rock-salt lanthanum antimonide (space group Fm-3m) / MACE-MPA-0 (machine-learned potential) / aggregate compressional wave velocity VP 3.869 km s⁻¹ / isotropic aggregate VS 2.267 km s⁻¹ / θD from elastic constants 228.0 K [measured: Debye temperature = 211 K]
rock-salt NbC (space group Fm-3m), +1.6% biaxial strain in the (111) plane / r²SCAN / lowest q = 0 optical phonon frequency ν_opt (minus sign if imaginary) 485.6 cm^-1
face-centered cubic lanthanum, (001) in-plane biaxial strain of +2%, no out-of-plane cell relaxation / GGA-PBEsol / average nearest-neighbor distance 3.648 Å / shortest bond length from La to its first coordination sphere 3.648 Å / maximum first-shell bond length around lanthanum 3.684 Å
Mo2CAl (space group P-6m2), using the Mo2CSi cell parameters / GGA-PBE / DOS within ~0.2 eV of EF 0.546 states/eV per atom / mean carrier speed at the Fermi energy 3.618 10⁵ m/s
L12 Tl3La (space group Pm-3m) / GGA-PBEsol / C44 28.89 GPa / polycrystalline Poisson's ratio ν (Hill average) 0.304 / aggregate compressional wave velocity VP 2.776 km s⁻¹ / isotropic aggregate VS 1.473 km s⁻¹ / θD from elastic constants 162.3 K
PtNiAl3 (space group P3m1) / r²SCAN / DOS within ~0.2 eV of EF 0.190 states/eV per atom
ScInN2 (space group R3m) / PET-MAD-S 1.6 (machine-learned potential) / Hill-averaged shear modulus GH 48.46 GPa / E_Hill 129.9 GPa / C11 223.3 GPa / C12 103.1 GPa / C13 82.46 GPa / C33 234.1 GPa
antifluorite sodium oxide, ε_[001] = -2%, uniaxial / PET-OMAD-S (machine-learned potential) / volume per atom 14 Å3/atom [measured: unstrained Na2O (Fm-3m): volume = 14.25 Å³/atom (diffraction)]
D022 niobium trialuminide / PET-OMAD-S (machine-learned potential) / θD from elastic constants 565.5 K
ZnTe (space group F-43m), +1.6% biaxial strain in the (001) plane, other dimensions held / Stillinger-Weber (force field) / lowest q = 0 optical phonon frequency ν_opt (minus sign if imaginary) 270.9 cm^-1
omega-phase titanium, pressure: 3 GPa / GGA-PBEsol / lattice constant a 4.468 Å / cell length c 2.776 Å / D_calc 4.968 g/cc / average nearest-neighbor distance 2.645 Å / shortest bond length from Ti to its first coordination sphere 2.580 Å / maximum first-shell bond length around titanium 2.929 Å [measured: Ti (hex, P63/mmc) at ambient pressure: density = 4.51 g/cm³; Ti (ω, P6/mmm) at ambient pressure: a = 4.625, c = 2.813 Å]
ScAlN2 (space group R3m) / PET-OMAD-S (machine-learned potential) / Hill-averaged shear modulus GH 63.71 GPa / E_Hill 169.1 GPa / C11 271.6 GPa / C12 107.7 GPa / C13 97.02 GPa / C33 324.3 GPa